Task: estimate the HSE06 result for Zr<sub>2</sub>TaNbGe<sub>2</sub> [Immm, no. 71] ((001) plane strained biaxially by -3%).
Answer: computed band gap 0.00 eV

Task: estimate the HISS result for Al<sub>7</sub>PAs<sub>6</sub> [R3m, no. 160] (in the unit cell of Ga<sub>7</sub>PAs<sub>6</sub>).
Answer: computed smallest direct gap 3.291 eV

Q: What does HSE06 give for TaCo [Cmcm, no. 63]?
A: The formation energy is 0.02 eV/atom.

Task: estimate the r2SCAN result for MgZnSe<sub>2</sub> [I-42d, no. 122].
Answer: hole mass (harmonic mean over directions) 0.419 m_e and energy relative to the P-4m2 structure -4.21 meV/atom

Q: What does PET-OMat-S (machine-learned potential) give for Hf<sub>3</sub>Zn [P4/mmm, no. 123]?
A: The shear modulus (Hill average) is 54.37 GPa, the Young's modulus (Hill average) is 139.2 GPa, the elastic constant C11 is 178.8 GPa, the elastic constant C12 is 54.77 GPa, the elastic constant C13 is 85.29 GPa and the elastic constant C33 is 140.6 GPa.

Task: estimate the HSE06 result for PbZn3Se2Te2 [Pm].
Answer: lowest optical phonon at the zone centre (negative if imaginary) 32.56 cm⁻¹

Task: estimate the PBEsol result for ZnBr<sub>3</sub> [C2, no. 5].
Answer: transverse speed of sound in a polycrystal 1.014 km/s and elastic Debye temperature 104.2 K

Q: What does HSE06 give for MgHgTe<sub>2</sub> [P3m1, no. 156] (at 3 GPa)?
A: The computed band gap is 1.20 eV.

Q: What does PET-OMat-S (machine-learned potential) give for Co<sub>3</sub>NiCu<sub>2</sub>In<sub>2</sub> [Fmmm, no. 69]?
A: The formation energy is 0.15 eV/atom.

Q: What does HSE06 give for BeMg<sub>3</sub>S<sub>4</sub> [P-43m, no. 215]?
A: The computed band gap is 4.62 eV.

Task: estimate the rMS-RPBEl result for ZrZnGa [F-43m, no. 216] (in the unit cell of ZrCuGa).
Answer: density of states within about 0.2 eV of the Fermi level 0.488 states/eV per atom and mean Fermi velocity 5.249 10⁵ m/s

In experiments on In0.5Ga0.5N (alloy, wurtzite, P63mc), the band gap is 1.75 eV (film, 295 K, optical absorption).
Q: What does r2SCAN give for InGaN<sub>2</sub> [R3m, no. 160] ((0001) plane strained biaxially by +1%)?
A: The computed smallest direct gap is 0.503 eV.

Q: What does CHGNet 0.3.0 (machine-learned potential) give for Ba<sub>3</sub>SrO<sub>4</sub> [Pm-3m, no. 221] (strained +4.5% in shear between [110] and [001])?
A: The energy relative to the unstrained cell is 3.539 meV/atom and the shear stress is 1.184 GPa.

Q: What does PET-OMat-S (machine-learned potential) give for Rb<sub>2</sub>SCl<sub>6</sub> [Fm-3m, no. 225] (under uniaxial strain of +1% in the [111] direction, other dimensions fixed)?
A: The energy relative to the unstrained cell is 0.203 meV/atom and the uniaxial stress, positive in tension is 0.219 GPa.

Q: What does r2SCAN+SOC give for Ca<sub>4</sub>La<sub>3</sub>YZn<sub>4</sub> [Cm, no. 8]?
A: The formation energy is -0.18 eV/atom.

Q: What does r2SCAN+SOC give for Ga<sub>5</sub>P<sub>4</sub>As [I-4m2, no. 119]?
A: The hole mass (harmonic mean over directions) is 0.213 m_e.

Q: What does LDA give for AgYSSe [R3m, no. 160]?
A: The hole mass (harmonic mean over directions) is 0.286 m_e.

Task: estimate the PBEsol result for Ga3In2As4Sb [Imm2].
Answer: lowest optical phonon at the zone centre (negative if imaginary) 34.83 cm⁻¹

Task: estimate the r2SCAN result for PdCd2Au [Fmmm].
Answer: density of states within about 0.4 eV of the Fermi level 0.327 states/eV per atom and highest zone-centre vibration of the computed cell 165.9 cm⁻¹

Q: What does r2SCAN give for HfAuCd<sub>2</sub> [F-43m, no. 216]?
A: The mean distance to the nearest neighbour is 2.933 Å, the lattice constant a is 6.773 Å and the mean distance from the Cd site to its 8 nearest neighbours is 2.933 Å.

Task: estimate the PET-OMat-S (machine-learned potential) result for SnSiGe<sub>2</sub> [P3m1, no. 156] (at 4.5 GPa).
Answer: volume 24.1 Å³/atom

Task: estimate the PBEsol result for AgCs<sub>2</sub>GaF<sub>6</sub> [P-3m1, no. 164].
Answer: bulk modulus 15 GPa

Q: What does optB88-vdW give for HfSeTe [P3m1, no. 156] (at 3 GPa) (remark: without LO-TO splitting)?
A: The highest zone-center phonon frequency is 203 cm-1.

Task: estimate the LDA result for AlGeTe3 [P-31m].
Answer: mean electron effective mass 0.36 m_e